Calculated properties

orthorhombic HfZrW2Re2 [#44] by SevenNet-0 (machine-learned potential) -> volume 18.1 Å³ per atom
orthorhombic Ga3AlP4 [#38] by PET-OMat-S (machine-learned potential) -> volume 20.9 Å³ per atom
monoclinic Ga4Al3As7 [#8], (100) in-plane biaxial strain of -2.4% by GFN1-xTB (tight binding) -> volume 22.3 Å³ per atom
2H-WSe2, (0001) in-plane biaxial strain of +1.2% by PBE+D3(BJ) -> volume 20.3 Å³ per atom [measured: unstrained WSe2 (P63/mmc): volume 20.15 Å³/atom (diffraction)]
CdSnO2 [P4mm] by SevenNet-l3i5+D3(BJ) (machine-learned potential) -> volume 16.0 Å³ per atom
trigonal Cd5ZnS3Se3 [#156], (0001) in-plane biaxial strain of -1% by r2SCAN -> volume 25.8 Å³ per atom
monoclinic Mg3ZnSe4 [#8] by LDA -> volume 24.8 Å³ per atom
monoclinic GeSi3O8 [#5], (001) in-plane biaxial strain of +0.8% by rigid-ion Morse (force field) -> volume 14.8 Å³ per atom
Gd2SiWO8 [I-4], at 2 GPa by PBEsol -> volume 11.7 Å³ per atom
tetragonal Hf8N5 [#115], ε_[001] = +3.6%, uniaxial by PET-OMat-S (machine-learned potential) -> volume 14.6 Å³ per atom
LaAgO2 [R-3m] by PBE -> volume 19.7 Å³ per atom
monoclinic Ta4VCr2N7 [#12] by PBEsol (remark: doubtful) -> volume 9.7 Å³ per atom
monoclinic ZrWO5 [#6], (001) in-plane biaxial strain of +2% by r2SCAN -> volume 14.1 Å³ per atom
TaWCN [Cm], +4.5% uniaxial strain along [010] by PBEsol -> volume 10.8 Å³ per atom
orthorhombic MnCoPd2 [#47] by PBE -> volume 14.1 Å³ per atom
ZrSe2 [Pbcn] by PBEsol -> volume 24.7 Å³ per atom
hexagonal Mg2CeCu9 [#194] by LDA -> volume 13.6 Å³ per atom
SnSiGe2 [P3m1], +2.4% uniaxial strain along [11-20] by PET-MAD-S 1.6+D3(BJ) (machine-learned potential) -> volume 25.1 Å³ per atom
rhombohedral In4AlP2Sb3 [#160] by PBEsol -> volume 29.7 Å³ per atom
trigonal Ga2AlAs3 [#156], ε_[11-20] = +1%, uniaxial by PBEsol -> volume 23.1 Å³ per atom
rhombohedral MgSnSb2 [#160] by r2SCAN -> volume 34.8 Å³ per atom
Li2ZrMoO6 [R3] by PBEsol -> volume 11.1 Å³ per atom
trigonal Hf4ZrNbN6 [#156], (0001) in-plane biaxial strain of +1.5% by PBE -> volume 11.8 Å³ per atom
CoNi2Si6 [I4/mmm], at 1.5 GPa by PBEsol -> volume 12.6 Å³ per atom
trigonal SiGe15 [#156] by GFN1-xTB (tight binding) -> volume 24.2 Å³ per atom
orthorhombic ZrNiSi [#62] by PBE -> volume 15.0 Å³ per atom
cubic AuAgIn [#216] by PET-OMAD-S (machine-learned potential) -> volume 21.7 Å³ per atom
cubic K2TaBiO6 [#225] by r2SCAN -> volume 13.5 Å³ per atom
cubic La3Pb [#221] by r2SCAN -> volume 32.8 Å³ per atom
monoclinic Cd4S3Se [#12], (001) in-plane biaxial strain of -1.5% by r2SCAN -> volume 20.7 Å³ per atom
trigonal Te [#152], (10-10) in-plane biaxial strain of -1% by PBE+D3(BJ) -> volume 31.5 Å³ per atom [measured: unstrained Te (P3121): volume 33.99 Å³/atom (diffraction)]
orthorhombic Sc2AlN3 [#71], (001) in-plane biaxial strain of +1% by r2SCAN -> volume 10.6 Å³ per atom